Computed values

r2SCAN+D3 gives RbBiGeS₄ (space group P2₁/c) an energy of formation of -0.77 eV/atom.
revPBE+D3 predicts that BaTm₂ZnO₅ (barium thulium zinc oxide) (space group Pnma) has an energy of formation of -2.93 eV/atom.
r2SCAN+D4 gives sulvanite copper niobium sulfide an energy of formation of -0.70 eV/atom.
r2SCAN+D3 gives bismuth silicon oxide (space group I23) an energy of formation of -1.51 eV/atom.
When Th2S3 (Pnma) is measured, the formation enthalpy is -258.6 kcal/mol, or -2.243 eV/atom (298 K, solution calorimetry). vdW-DF2 gives Th2S3 (space group Pnma) an energy of formation of -2.10 eV/atom.
When ZnS (sphalerite, F-43m) is measured, the formation enthalpy is -206 kJ/mol (298 K). BLYP gives wurtzite zinc(II) sulfide (space group P6₃mc) an energy of formation of -0.88 eV/atom.
Experimentally, HfCo2 (Fd-3m) has a formation enthalpy of -118 kJ/mol (by direct synthesis calorimetry). vdW-DF2 gives cubic Laves phase HfCo₂ an energy of formation of -0.35 eV/atom.
SCAN predicts that LiGaS2 (space group Pna21) has an energy of formation of -1.18 eV/atom.
Experimentally, LaTe (Fm-3m) has a formation enthalpy of -279.2 kJ/mol (298 K, Knudsen effusion mass spectrometry). r2SCAN0 gives rock-salt LaTe (space group Fm-3m) an energy of formation of -1.97 eV/atom.
In experiments on KAl3(SO4)2(OH)6 (R-3m), the formation enthalpy is -5169.7 kJ/mol (298.15 K). revPBE+D3 predicts that KAl3(SO4)2(OH)6 (space group R-3m) has an energy of formation of -1.80 eV/atom.
In the lab, Nd2Zr2O7 (Fd-3m) shows a formation enthalpy of -4122 kJ/mol (298 K). RPBE predicts that Nd2Zr2O7 (space group Fd-3m) has an energy of formation of -3.25 eV/atom.
Experimentally, MoSi2 (I4/mmm) has a formation enthalpy of -132 kJ/mol (298 K, Knudsen effusion). DFT-r2SCAN predicts that alpha-moly disilicide (space group I4/mmm) has an energy of formation of -0.47 eV/atom.